Task: estimate the PW91 result for the (110) surface of CdZnTe2 (cadmium zinc telluride) (I-42d, no. 122) (11.1-Å-thick slab).
Answer: E_vac − E_VBM 5.23 eV

Q: What does HSE06@PBE give for the (110) surface of β-GaN (11.1-Å-thick slab)?
A: The E_vac − E_VBM is 6.63 eV.
When GaN (P63mc) is measured, the ionisation energy is 7.5 eV (p-type; sum of electron affinity and band gap).

Q: What does PBE give for the (100) surface of In2GaNAs2 (Imm2, no. 44) (3.9-Å-thick slab)?
A: The E_vac − E_VBM is 5.29 eV.

Q: What does PBE+D3(BJ) give for a nanosheet of alpha-TiNBr (Pmmn, no. 59) (2 ML)?
A: The E_vac − E_VBM is 6.24 eV.

Task: estimate the PBEsol result for the (11-20) surface of L11 AgSbTe2 (4.3-Å-thick slab).
Answer: E_vac − E_VBM 4.28 eV

Task: estimate the PBE+D3(BJ) result for a nanosheet of Sb2Se2Te (R3m, no. 160) (3 ML) (remark: doubtful).
Answer: E_vac − E_VBM 5.38 eV

Task: estimate the PBEsol result for a sheet of MgSnGe2O4 (remark: doubtful).
Answer: E_vac − E_VBM 5.22 eV

Q: What does optB86b-vdW give for the (110) surface of CsCl-type KI (15.4-Å-thick slab)?
A: The E_vac − E_VBM is 5.15 eV.
Experimentally, KI (Fm-3m) has an ionisation energy of 7.3 eV (photoemission threshold).

Task: estimate the LDA result for the (11-20) surface of Cd2SeTe (P3m1) (8.9 Å film).
Answer: E_vac − E_VBM 5.78 eV

Task: estimate the PBE+D3(BJ) result for a nanosheet of LiO4I (I4_1/a, no. 88) (4 ML).
Answer: E_vac − E_VBM 8.45 eV

Task: estimate the PBE+D3(BJ) result for a nanosheet of skippenite (Bi2Se2Te) (R-3m, no. 166) (2 ML).
Answer: E_vac − E_VBM 5.50 eV

Task: estimate the PBEsol result for the (110) surface of zinc-blende GaP (9.6-Å-thick slab).
Answer: E_vac − E_VBM 5.31 eV
When it is measured, the ionisation energy is 6.01 eV ((110) face).